{"formula": "Zn2Cl3Br", "sg": "P-6m2", "xc": "PET-OMAD-S+D3(BJ) (machine-learned potential)", "V/N [A^3/atom]": 23.7}
{"formula": "AgBiS₂", "sg": "R-3m", "xc": "PBE+D3(BJ)", "V/N [A^3/atom]": 21.8, "measured": "AgBiS2 (P-3m1): volume = 22.79 Å³/atom (diffraction)"}